## Sc2RuZn3 (space group R-3m), (01-12) surface
r2SCAN+rVV10 results
γ$_{surf}$: 1.85 J m-2

## In2TeS4 (space group Pmma)
r2SCAN results
cell volume per atom: 28.1 Å3/atom

## Ge5 Te6 (space group C2, No. 5)
r2SCAN results
shear modulus μ: 15 GPa
modulus of elasticity: 36 GPa

## titanium nickel silicide Ti$_{2}$NiSi$_{2}$ (space group P4/mbm, No. 127)
r2SCAN results
magnetic moment per atom: 0.00 μB/atom

## As1 Cu3 S3 Se1 (space group Cm, No. 8)
r2SCAN results
E$_{form}$: -0.26 eV/atom

## yttrium indium telluride YInTe$_{3}$ (space group Cmc2$_{1}$, No. 36)
HSE06 results
theoretical energy gap: 1.39 eV

## Ti3W2O12 (space group Pbcn), interstitial Mg
the study of a defect (r2SCAN, against HSE06's band edges, with one trapped carrier's self-interaction removed) results
E$_{form}$ (mid-gap Fermi level, growth conditions favoring the defect): -1.21 eV
interstitial E$_{f}$ at E$_{F}$ = E$_{g}$/2 (elemental chemical potential): -5.60 eV

## mercury cadmium sulfide HgCd$_{2}$S$_{3}$ (space group Cc, No. 9)
a calculation of effective masses (r2SCAN on HSE06's structure, without spin-orbit coupling) results
conduction-band density of states effective mass: 0.11 m0
valence-band DOS effective mass: 1.95 m0
average hole effective mass: 0.85 m0
minimum interband spacing to the next-higher band over near-edge electron states: 1.73 eV
m*$_{e}$ along the lightest axis: 0.12 m0
effective electron mass m$_{n}$* in the direction of largest mass: 0.12 m0

## Ca12MnV7O32 (space group P1)
r2SCAN results
remark: the magnetic order is undecided
largest local moment: 1.44 Bohr magnetons
magnetization: 0.04 T
energy advantage of parallel spin alignment over the best alternative arrangement: 0.0 meV per magnetic atom

## Zr2TiN3 (space group Immm), (103) surface
r2SCAN+rVV10 results
work function Φ: 2.33 eV

## Cu7Ag (space group Pmmm)
RPBE results
remark: +0.26 eV on another face
ΔE_OH* (RPBE): -0.05 eV

## AgBe2AlTe4 (space group I-4)
r2SCAN+rVV10 results
cell volume per atom: 26.0 Å3/atom

## quaternary Heusler MnCoRhSn
r2SCAN, from the Fermi surface results
mean plasma energy ħω_p: 5.26 eV

## zinc blende ZnSe (space group F$\bar{4}$3m, No. 216)
r2SCAN+rVV10 results
crystal density: 5.34 g/cc
decomposition energy ΔE$_{d}$ (compound minus competing phases): -494 meV atom⁻¹
crystal binding energy relative to isolated atoms: 3.02 eV/atom
experiment: density 5.27 g/cm³ (Irtran 4), cohesive energy 2.58 eV per atom (printed per chemical bond, four bonds per atom pair)

## platinum selenide Pt$_{3}$Se$_{4}$ (space group R$\bar{3}$m, No. 166), (0001) slab
RPBE results
RPBE adsorption energy of H: 0.49 eV
ΔE_OOH* (RPBE): 4.476 eV
relative adsorption energy E$_{ad}$(H) − E$_{ad}$(OOH) at the RPBE level: -3.99 eV

## lanthanum vanadium oxide La$_{5}$V$_{2}$O$_{12}$ (space group C2, No. 5)
r2SCAN+U results
crystal density: 5.73 g/cc
decomposition energy ΔE$_{d}$ (compound minus competing phases): 26 meV atom⁻¹

## intermetallic Fe$_{3}$Ir (space group P6$_{3}$/mmc, No. 194)
r2SCAN results
E$_{form}$: 0.00 eV/atom

## Ga1 Si1 Te1 (space group R$\bar{3}$m, No. 166)
an optimally tuned hybrid (PBE-based, with a spin-orbit correction) results
excess of the minimum direct energy gap over E$_{g}$ as predicted by the optimally tuned hybrid: 0.34 eV

## copper indium gallium telluride Cu$_{2}$InGaTe$_{4}$ (space group I$\bar{4}$, No. 82)
r2SCAN results
cell volume per atom: 28.8 Å3/atom

## Pr3SeS2 (space group P-3m1)
r2SCAN+rVV10 results
bulk modulus K: 88 GPa

## Mg$_{3}$TeO$_{6}$ (magnesium orthotellurate) (space group R$\bar{3}$, No. 148), (01$\bar{1}$2) slab
r2SCAN results
γ$_{surf}$: 1.37 J m-2

## tin tungsten oxide Sn$_{5}$W$_{8}$O$_{22}$ (space group P6$_{3}$/m, No. 176)
HSE06 results
theoretical energy gap: 2.42 eV

## lutetium yttrium nickel fluoride LuY$_{7}$Ni$_{4}$F$_{32}$ (space group Cm, No. 8)
r2SCAN+U results
remark: the magnetic order is undecided
magnetic moment per atom: 0.00 μB/atom

## titanium antimonide Ti$_{5}$Sb (space group Cmmm, No. 65)
r2SCAN results
magnetic moment per atom: 0.00 μB/atom

## bismuth scandium sulfide BiScS$_{3}$ (space group R3c, No. 161), (11$\bar{2}$0) slab
r2SCAN results
γ$_{surf}$: 0.61 J m-2

## HfTaSe4 (space group C2/m)
r2SCAN results
crystal density: 7.57 g/cc
decomposition energy ΔE$_{d}$ (compound minus competing phases): 48 meV atom⁻¹
crystal binding energy relative to isolated atoms: 5.27 eV/atom
DOS at the Fermi level: 0.35 per eV per atom

## CaV3O8 (space group C2/m), (101) surface
r2SCAN+U results
ionization energy: 6.57 eV

## NiV2O6 (space group P-1)
r2SCAN+rVV10 results
largest local moment: 1.57 Bohr magnetons
magnetization: 0.00 T
energy advantage of parallel spin alignment over the best alternative arrangement: -2 meV per magnetic atom

## TaW2B4 (space group Immm), (015) surface
r2SCAN results
γ$_{surf}$: 2.26 J m-2

## B4 Li6 O12 Zn3 (space group P$\bar{1}$, No. 2)
HSE06 results
theoretical minimum direct band gap: 5.92 eV

## intermetallic WRh$_{5}$ (space group Cmmm, No. 65), pH: 7
a Pourbaix diagram (r2SCAN, with tabulated energies of ions and oxides) results
thermodynamic driving force for aqueous decomposition at pH 7 and a potential of 1.23 V: 3.02 eV/atom
proportion of atoms other than O and H forming aqueous or gaseous species at 1.23 V and pH 7: 17 %
Pilling–Bedworth ratio for the O-containing solids formed at pH 7 and 1.23 V: 1.9

## magnesium vanadium oxide Mg$_{7}$V$_{9}$O$_{16}$ (space group P$\bar{1}$, No. 2)
HSE06 results
cell volume per atom: 9.6 Å3/atom